DFT results

We ran r2SCAN on Mo4V3 in I4/mmm (+1.5% biaxial strain in the (110) plane) and found that its DOS near EF (about ±0.2 eV) is 0.611 states/eV per atom, its strain energy Es is 6.541 meV atom⁻¹ and its average in-plane normal stress (+ tensile, − compressive) is 4.624 GPa.

When BiCoCu in F-43m is calculated with WC, the DOS near EF (about ±0.2 eV) is 1.052 states/eV per atom, the mean magnitude of the group velocity on the Fermi surface is 3.565 10⁵ m/s, the spin polarisation in the vicinity of the Fermi level is -45.14 % and the largest atomic spin magnetic moment is 1.155 Bohr magnetons.

We ran LDA on P2Ru2Sc in I4/mmm and found that its DOS near EF (about ±0.2 eV) is 0.413 states/eV per atom.

When Ir5MnV2 in Amm2 is calculated with vdW-DF-cx, the DOS near EF (about ±0.2 eV) is 0.660 states/eV per atom, the spin polarisation in the vicinity of the Fermi level is -26.59 % and the largest atomic spin magnetic moment is 2.166 Bohr magnetons.

When AgMoNb2Ru4 in P4/mmm is calculated with PBEsol, the DOS near EF (about ±0.2 eV) is 0.815 states/eV per atom.

When BiGa2Sr2 in Cmmm (on the lattice of Sr2Sn2Bi) is calculated with HSE06, the DOS near EF (about ±0.2 eV) is 0.513 states/eV per atom.

When BiGaIn6 in P4/mmm (-1.5% biaxial strain in the (100) plane) is calculated with PBEsol, the DOS near EF (about ±0.2 eV) is 0.483 states/eV per atom and the average in-plane normal stress (+ tensile, − compressive) is -0.641 GPa.

We ran WC+SOC on AuCu in Pm-3m and found that its DOS near EF (about ±0.2 eV) is 0.312 states/eV per atom and its mean magnitude of the group velocity on the Fermi surface is 10.49 10⁵ m/s.

We ran PBEsol on ScNiCr2O6 in R3 (-3.6% uniaxial strain along [11-20], other dimensions held) and found that its DOS near EF (about ±0.2 eV) is 0.466 states/eV per atom, its spin polarisation in the vicinity of the Fermi level is 99.91 %, its largest atomic spin magnetic moment is 2.394 Bohr magnetons, its strain energy Es is 14.62 meV atom⁻¹ and its axial stress under uniaxial loading (tensile positive) is -13.16 GPa.

We ran HSE03 on RhTa5 in Cmmm (+3% uniaxial strain along [100]) and found that its DOS near EF (about ±0.2 eV) is 0.607 states/eV per atom, its strain energy Es is 7.462 meV atom⁻¹ and its axial stress under uniaxial loading (tensile positive) is 4.570 GPa.

When TiPtCo2 in P21/m is calculated with BEEF-vdW, the DOS near EF (about ±0.2 eV) is 0.959 states/eV per atom, the spin polarisation in the vicinity of the Fermi level is -44.38 % and the largest atomic spin magnetic moment is 1.317 Bohr magnetons.

We ran OFR2 on GeMn3 in Pm-3m (spins up-up-down) and found that its DOS near EF (about ±0.2 eV) is 0.593 states/eV per atom, its mean magnitude of the group velocity on the Fermi surface is 3.244 10⁵ m/s, its spin polarisation in the vicinity of the Fermi level is -2.32 %, its largest atomic spin magnetic moment is 2.940 Bohr magnetons and its E − E(FM start) is -64.35 meV per Mn atom. Experiment gives GeMn3 (D0_19, P63/mmc) an ordered moment of 2.4 μB (for Mn, 77 K, composition Mn3.4Ge).

When Ga in R-3m is calculated with HSE12s, the DOS near EF (about ±0.2 eV) is 0.355 states/eV per atom.

We ran vdW-DF on As3CsMg2Pb2 in Pmmm (on the lattice of CsMg2Cd2As3) and found that its DOS near EF (about ±0.2 eV) is 0.140 states/eV per atom.

We ran PBEsol on Al2CoCuRu in P4mm and found that its DOS near EF (about ±0.2 eV) is 0.706 states/eV per atom.

We ran AM05 on B2 RuV in Pm-3m and found that its DOS near EF (about ±0.2 eV) is 1.601 states/eV per atom and its mean magnitude of the group velocity on the Fermi surface is 3.104 10⁵ m/s.

We ran r2SCAN+SOC on Au2Zr3 in I4/mmm and found that its DOS near EF (about ±0.2 eV) is 1.000 states/eV per atom.

We ran AM05 on FeGaU in P-62m and found that its DOS near EF (about ±0.2 eV) is 1.653 states/eV per atom, its spin polarisation in the vicinity of the Fermi level is 13.48 % and its largest atomic spin magnetic moment is 0.312 Bohr magnetons.

When fcc Ta is calculated with rSCAN, the DOS near EF (about ±0.2 eV) is 1.114 states/eV per atom and the mean magnitude of the group velocity on the Fermi surface is 5.842 10⁵ m/s.

When ordered YP0.8Sb0.2 in R-3m (-4.5% biaxial strain in the (10-10) plane) is calculated with HSE06, the DOS near EF (about ±0.2 eV) is 0.122 states/eV per atom.

When CoCu3Ni4 in P2/m (-1% biaxial strain in the (001) plane) is calculated with HISS (remark: doubtful: the run may have ended in a false, metastable or unconverged electronic or spin state), the DOS near EF (about ±0.2 eV) is 0.237 states/eV per atom, the spin polarisation in the vicinity of the Fermi level is -14.88 %, the largest atomic spin magnetic moment is 2.273 Bohr magnetons and the strain energy Es is 2.072 meV atom⁻¹.

We ran LDA on TiSn2Se6 in R-3 (on the lattice of TiSn2S6) and found that its DOS near EF (about ±0.2 eV) is 0.417 states/eV per atom.

When Co4CuTa in F-43m (+4.5% biaxial strain in the (001) plane) is calculated with r2SCAN, the DOS near EF (about ±0.2 eV) is 0.929 states/eV per atom, the spin polarisation in the vicinity of the Fermi level is -50.59 % and the largest atomic spin magnetic moment is 1.600 Bohr magnetons.

When BaBi2 in Cmcm is calculated with r2SCAN, the DOS near EF (about ±0.2 eV) is 0.276 states/eV per atom and the relative total energy (P21/m phase taken as zero) is 34.79 meV atom⁻¹.

When Pt2ZnPb2 in P-3m1 (on the lattice of Pt2ZnGa2) is calculated with TM, the DOS near EF (about ±0.2 eV) is 0.415 states/eV per atom.

We ran MS1 on LaNiRhSn2 in P4/nmm (-1.5% biaxial strain in the (001) plane) (remark: doubtful) and found that its DOS near EF (about ±0.2 eV) is 0.443 states/eV per atom.

When TaPd3Rh5 in Imm2 is calculated with HSE06, the DOS near EF (about ±0.2 eV) is 0.720 states/eV per atom.

When C40 NbSi2 in P6422 is calculated with r2SCAN, the DOS near EF (about ±0.2 eV) is 0.352 states/eV per atom, the Hill shear modulus is 152.0 GPa, the Hill Young's modulus EH is 357.5 GPa, the single-crystal elastic constant C11 is 368.2 GPa, the single-crystal elastic constant C12 is 68.08 GPa and the single-crystal elastic constant C13 is 81.81 GPa. In the lab, it shows a shear modulus of 153.2 GPa (single crystal, resonant ultrasound spectroscopy), a Young's modulus of 362.8 GPa, a C11 of 380.2 GPa (single crystal, resonant ultrasound spectroscopy), a C12 of 75.9 GPa (single crystal, resonant ultrasound spectroscopy) and a C13 of 88.3 GPa (single crystal, resonant ultrasound spectroscopy).

When Fe6GaTl in P4/mmm (+1.5% biaxial strain in the (001) plane, other dimensions held) is calculated with LDA, the DOS near EF (about ±0.2 eV) is 0.526 states/eV per atom, the spin polarisation in the vicinity of the Fermi level is -28.86 %, the largest atomic spin magnetic moment is 2.446 Bohr magnetons, the MCA energy (positive for easy-axis anisotropy) is 0.051 meV atom⁻¹, the volumetric magnetocrystalline anisotropy Kmc (positive for easy axis, negative for easy plane) is 0.654 MJ/m³ and the atomic orbital magnetic moment (most magnetic element) is 0.075 Bohr magnetons.

We ran HSE06 on CuPd2Sn4 in R-3m (+2% biaxial strain in the (11-20) plane) and found that its DOS near EF (about ±0.2 eV) is 0.295 states/eV per atom, its strain energy Es is 5.966 meV atom⁻¹ and its average in-plane normal stress (+ tensile, − compressive) is 2.227 GPa.

We ran SCAN on AuMoZr2 in P4/mmm and found that its DOS near EF (about ±0.2 eV) is 0.692 states/eV per atom and its mean magnitude of the group velocity on the Fermi surface is 4.399 10⁵ m/s.

When Sr2In6Sn in P-3m1 is calculated with LDA (remark: doubtful), the DOS near EF (about ±0.2 eV) is 0.434 states/eV per atom.